Computed values

compound & symmetry & case & measured & functional & remark & result \\
\hline
rutile GeO$_2$ & #136 & - & volume 9.20 Å³/atom (diffraction) & PET-OMat-S (machine-learned potential) & - & volume 9.8 Å³/atom \\
tetragonal NpNi$_2$Si$_2$ & #139 & neutral vacancy on the Si sublattice, 40-site supercell & - & PBEsol+SOC & doubtful: the run may have ended in a false, metastable or unconverged electronic or spin state & density of states within about 0.4 eV of the Fermi level 1.555 states/eV per atom; net spin moment of the cell 24.06 μB; largest spin moment on one atom 2.883 μB; largest orbital moment on one atom, in size 2.956 μB \\
rhombohedral TiMoC$_2$ & #166 & - & - & r2SCAN & - & volume 10.2 Å³/atom \\
La5Pb3Se & P63/mcm & neutral Pb vacancy, 36-atom cell, from the pure elements & - & PBEsol & - & formation energy 2.82 eV \\
HfGe & - & thin film exposing the (001) face, thickness ≈ 10 Å, Si substituted for the outermost Ge & - & HSE06 & - & work function 3.55 eV \\
Li2ZnSi & P63/mmc & (0001) surface, 16.3 Å film & - & r2SCAN & - & mean distance to the nearest neighbour 2.558 Å; distance between the film's outermost nuclei 14.91 Å; shortest distance between two atoms 2.417 Å \\
rhombohedral BaMg$_2$Zn$_2$Ge$_2$(11$\bar{2}$0) & #166 & 4.5-Å-thick slab & - & PBEsol & - & ionization potential 3.47 eV \\
UPdIn & P-62m & (10-10) surface, 12.4 Å film & - & LDA & - & work function 3.61 eV \\
monoclinic Ca$_2$CrNbO$_6$(010) & #14 & 8.2-Å-thick slab & - & PBEsol & not the ground state & largest spin moment on one atom 2.390 μB \\
hexagonal Zn$_3$S$_2$Se & #186 & neutral Zn self-interstitial, 48-site supercell & - & DD-r²SCANH & doubtful & calculated widest gap near the Fermi level 1.222 eV \\
monoclinic TiCr$_2$MnO$_8$ & #8 & - & - & PBEsol & - & shear modulus (Hill average) 73.67 GPa; Young's modulus (Hill average) 196.6 GPa; highest zone-centre vibration of the computed cell 814.0 cm⁻¹; largest spin moment on one atom 2.477 μB; energy of mixing from Cr3MnO8 and Ti3MnO8 in the Cm structure -0.893 meV/atom; Poisson's ratio (Hill average) 0.334 \\
tetragonal CaCu$_2$Al$_2$ & #129 & - & - & PET-OMAD-S (machine-learned potential) & - & lowest optical phonon at the zone centre (negative if imaginary) 49.48 cm⁻¹ \\
Nb2RuIr9 & P4/mmm & neutral Ru-on-Nb antisite, 48-atom cell, from the pure elements & - & SG4 & doubtful: it includes the strain energy of another functional's geometry & formation energy 2.71 eV \\
orthorhombic V$_3$AsN & #63 & - & band gap 0 eV (filled Re3B type, a metal, no gap) & HSEsol & - & calculated band gap 0.00 eV \\
trigonal Ti$_2$Rh$_3$Cu(10$\bar{1}$0) & #164 & 3.7-Å-thick slab & - & r2SCAN & - & calculated band gap 0.00 eV \\
NbCuSn & Pnma & (010) surface, 5.8 Å film & - & HSE06 & - & density of states within about 0.2 eV of the Fermi level 0.366 states/eV per atom \\
TaPd2Zn & P4/mmm & - & - & r²SCAN+SOC & doubtful: it includes the strain energy of another functional's geometry & formation energy -0.44 eV/atom \\
ScIn2AlN4 & I-4 & (100) surface, 12.0 Å film & - & r²SCAN+D3(BJ) & - & ionization potential 5.37 eV \\
GaN & - & Re incorporated on the Ga sublattice, 1 out of 18 & - & HSE06 & doubtful: it includes the strain energy of another functional's geometry & substitution energy 5.24 eV \\
orthorhombic TiCuB & #63 & - & - & r2SCAN & - & lattice constant a 3.253 Å; lattice constant b 13.24 Å; lattice constant c 3.007 Å \\
tetragonal YZrZn$_2$(110) & #123 & 9.6-Å-thick slab & - & HISS & doubtful: it includes the strain energy of another functional's geometry & surface energy 1.40 J/m2 \\
Y3PtPd2In3 & P31m & neutral H interstitial, 27-atom cell & - & PBEsol & - & density of states within about 0.4 eV of the Fermi level 0.595 states/eV per atom \\
tetragonal NbRu$_3$Co$_2$Al$_4$ & #99 & - & - & HSE06 & - & density of states within about 0.2 eV of the Fermi level 0.302 states/eV per atom \\
tetragonal MgPtAl$_5$ & #123 & Pb incorporated on the Al sublattice (11-fold site), 1 out of 20 & - & r2SCAN & - & density of states within about 0.4 eV of the Fermi level 0.308 states/eV per atom \\
tetragonal Ca$_2$TiPt$_3$Si$_4$ & #115 & neutral vacancy on the Si sublattice (site 1 of 3), pure-element reservoirs, 40-atom supercell & - & TM & doubtful: it includes the strain energy of another functional's geometry & formation energy 1.70 eV \\
Hf7TiSn4 & C2/m & - & - & r2SCAN & - & density 11.71 g/cm³; mean distance to the nearest neighbour 2.883 Å; lattice constant a 14.56 Å; lattice constant b 4.970 Å; lattice constant c 8.609 Å; β of the conventional cell 126.2 ° \\
RbGeF2Cl & P21/m & (010) surface, 15.0 Å film & - & vdW-DF-C09 & doubtful: it includes the strain energy of another functional's geometry & surface energy 0.29 J/m2 \\
rhombohedral CsICl$_6$(11$\bar{2}$0) & #166 & 20.0-Å-thick slab & - & HSE06 & - & electron affinity 4.61 eV \\
triclinic AgBSe$_2$ & #2 & - & - & N12-SX & - & calculated smallest direct gap 1.841 eV; hole mass (harmonic mean over directions) 0.709 m_e \\
monoclinic MnS$_2$ & #6 & - & MnS2 (Pa-3): ordered moment 5 μB (for Mn, 4.2 K) & r²SCAN+rVV10 & doubtful & density of states within about 0.4 eV of the Fermi level 0.181 states/eV per atom; largest spin moment on one atom 2.982 μB \\
α-UO$_3$ & #164 & neutral vacancy on the U sublattice, 36-site supercell & - & PBEsol+U & - & net spin moment of the cell 5.998 μB; largest spin moment on one atom 0.532 μB \\
Mg8Ru4AlIn3 & Imm2 & - & - & PET-OMat-S (machine-learned potential) & - & transverse speed of sound in a polycrystal 2.324 km/s; elastic Debye temperature 289.9 K \\